formula & space group & system & functional & remark & net magnetic moment [μB/atom] & lab value \\
\hline
HfVO$_{4}$ & P-4m2 & at 3 GPa & DFT (PBE) & - & 0.2 & - \\
LaFe$_{2}$ & Fd-3m & spins alternating (001) planes & DFT-LDA & - & 0.0 & - \\
Fe$_{13}$Ge$_{3}$ & Pm-3m & - & DFT (PBEsol) & - & 1.6 & - \\
WRe$_{3}$Se$_{5}$Te$_{3}$ & P3m1 & - & rVV10 & - & 0.1 & - \\
MnPTe3 & - & sheet & DFT (PBE) & - & 0.8 & - \\
Ag$_{2}$NiSi$_{2}$O$_{6}$ & Fdd2 & - & DFT (r2SCAN) & - & 0.2 & - \\
La$_{3}$TiAl$_{2}$O$_{9}$ & Cmmm & - & WC & - & 0.1 & - \\
Bi$_{2}$FeAlO$_{6}$ & Pmm2 & +2% biaxial strain in the (001) plane & r2SCAN+rVV10 & not the ground state & 0.5 & - \\
K$_{2}$MoCl$_{6}$ & Fm-3m & - & HSEsol & - & 0.2 & - \\
FePt$_{2}$Ni & P4/mmm & - & RPBE & - & 1.1 & - \\
LiLa$_{2}$FeO$_{6}$ & R-3 & +2.4% biaxial strain in the (0001) plane, other dimensions held & DFT (PBEsol) & - & 0.3 & - \\
AgCrTe$_{2}$ & R3m & +3% biaxial strain in the (0001) plane & hybrid DFT (HSE06) & - & 0.8 & - \\
GdIn3 & Pm-3m & - & DFT (PBEsol) & - & 1.7 & - \\
Mn3Co3Sn2 & Amm2 & -2% biaxial strain in the (001) plane & DFT (PBE) & - & 1.3 & - \\
PdNi$_{3}$ & Fm-3m & - & DFT (PBE) & - & 0.5 & Ni0.75Pd0.25 (alloy, Fm-3m): saturation moment per atom = 0.59 μB \\
Ir3Co7 & P3m1 & - & DFT-LDA & - & 1.1 & - \\
MnFeNi$_{2}$ & I-4m2 & -1.5% uniaxial strain along [100] & DFT (PBEsol) & not the ground state; doubtful: the cells may be in different spin or electronic states, so their differences needn't come from the stated change & 1.8 & - \\
Mn$_{3}$Cu$_{2}$TeO$_{8}$ & R-3m & - & DFT (r2SCAN) & - & 0.9 & - \\
TaTi2CN2 & P3m1 & - & DFT (PBE) & - & 0.2 & - \\
La3TiO6 & P3m1 & - & DFT (PBE) & - & 0.1 & - \\
K$_{3}$NaFeCl$_{6}$ & R-3m & - & hybrid DFT (HSE06) & - & 0.4 & - \\
Hf$_{2}$TiVN$_{4}$ & Cmmm & - & SCAN & doubtful & 0.2 & - \\
ReHfTe4 & P3m1 & - & DFT-LDA & - & 0.1 & - \\
Ti$_{5}$VO$_{10}$ & Amm2 & +3% biaxial strain in the (001) plane & DFT (r2SCAN) & - & 0.3 & - \\